Calculated properties

| Formula | Symmetry | Case | Theory | Remark | Computed E_gap [eV] | measured |
|---|---|---|---|---|---|---|
| triclinic Hg3Sb2Br2 | No. 2 | - | MS0 | doubtful: the gap is so narrow that the bands may be crossed or inverted | 0.06 | - |
| rhombohedral InZn3ScO6 | No. 160 | at 8 GPa | HSE12s+SOC | - | 3.62 | - |
| 2H-GeC | - | - | GFN1-xTB (tight binding) | - | 2.98 | - |
| trigonal Al2Ge | No. 164 | - | HSE06+D3(BJ) | - | 0.00 | - |
| triclinic SnTlAgCl5F | No. 1 | - | r2SCAN+rVV10+SOC | - | 2.63 | - |
| rhombohedral InMn2SbO6 | No. 146 | - | GGA-PBEsol | not the ground state | 0.00 | - |
| tetragonal In3As2P | No. 119 | - | rSCAN | - | 0.39 | In3As2P (alloy, F-43m): band gap 0.7 eV (0 K, transmission edge and photoluminescence) |
| triclinic GaSH | No. 1 | - | GLLB-SC | - | 3.74 | - |
| rhombohedral AlRbCs2F6 | No. 148 | on the lattice of Cs2RbRhF6 | DD-r2SCANH | - | 12.05 | - |
| tetragonal ordered Cs0.5Li0.5I | No. 129 | +3% uniaxial strain along [001] | evGW0@r2SCAN | - | 5.76 | - |
| BaTe | Pm-3m | - | r2SCANh | - | 1.65 | - |
| A15 V3Si | No. 223 | -3% uniaxial strain along [110], other dimensions held | HSE | - | 0.00 | unstrained V3Si (Pm-3n): band gap 0 eV (a metal, no gap) |